{"compound": "bcc Ta", "method": "PBE", "density of electronic states g(E) within roughly 0.4 eV on either side of the Fermi level [states/eV per atom]": 1.316}
{"compound": "W3NbS8", "space_group": "Pmm2", "system": "neutral sulfur vacancy defect (site 3 of 4), supercell of 24 atoms", "method": "rev-vdW-DF2", "density of electronic states g(E) within roughly 0.4 eV on either side of the Fermi level [states/eV per atom]": 0.226}
{"compound": "wurtzite BeO", "measured": "band gap = 10.6 eV (wurtzite)", "method": "HSE06@PBE", "theoretical minimum direct energy gap [eV]": 9.507}
{"compound": "Al3P2As", "space_group": "P3m1", "system": "neutral phosphorus self-interstitial, in-plane biaxial strain of -1.2%, (0001) orientation (pseudocubic {111}), 24-atom simulation cell", "method": "PBEsol", "maximum atomic displacement in the host lattice [Å]": 0.757}
{"compound": "Cu5In3O4", "space_group": "P2", "system": "(100) surface, thickness t = 4.5 Å", "method": "SevenNet-0 (machine-learned potential)", "surface energy [J/m2]": 0.58}
{"compound": "2H-WTe2", "space_group": "P63/mmc", "method": "rev-vdW-DF2", "cell volume per atom [Å^3/atom]": 25.6}
{"compound": "Cu2Sb-type AlMnGe", "space_group": "P4/nmm", "system": "(100) surface, thickness t = 5.8 Å", "method": "rVV10", "work function Φ [eV]": 4.68}
{"compound": "HfTi2CN2", "space_group": "Immm", "system": "bismuth atom occupying a titanium lattice site, doped with 25% bismuth, biaxially strained by -0.8% in the ordered crystal's own (100) plane", "method": "PBE", "density of electronic states g(E) within roughly 0.4 eV on either side of the Fermi level [states/eV per atom]": 0.329}
{"compound": "GaAlN2", "space_group": "P3m1", "method": "HSE06@PBE", "theoretical largest gap near E_F [eV]": 4.133, "theoretical ε(lowest unoccupied) − ε(highest occupied) [eV]": 4.133}
{"compound": "SiGeN2O", "space_group": "P21", "system": "(100) surface, thickness t = 19.3 Å", "method": "SevenNet-0+D3(BJ) (machine-learned potential)", "surface energy [J/m2]": 1.83}
{"compound": "SnZnCu2Se2S2", "space_group": "P1", "method": "PBEsol", "density [g/cm³]": 5.260, "mean NN distance [Å]": 2.332, "length of lattice vector a [Å]": 5.519, "b-axis length [Å]": 5.526, "length of lattice vector c [Å]": 6.749, "mean interatomic distance between sulfur and its 4 nearest neighbouring atoms [Å]": 2.331}
{"compound": "Ga3InSeS3", "space_group": "P3m1", "system": "arsenic atom occupying a selenium lattice site, substituted fraction x = 1/4", "method": "PBE0+D3(BJ)", "remark": "doubtful", "theoretical largest gap near E_F [eV]": 1.398, "net magnetic moment of the simulation cell (spin only) [Bohr magnetons]": 0.500, "largest local spin magnetic moment μ_spin [Bohr magnetons]": 0.118}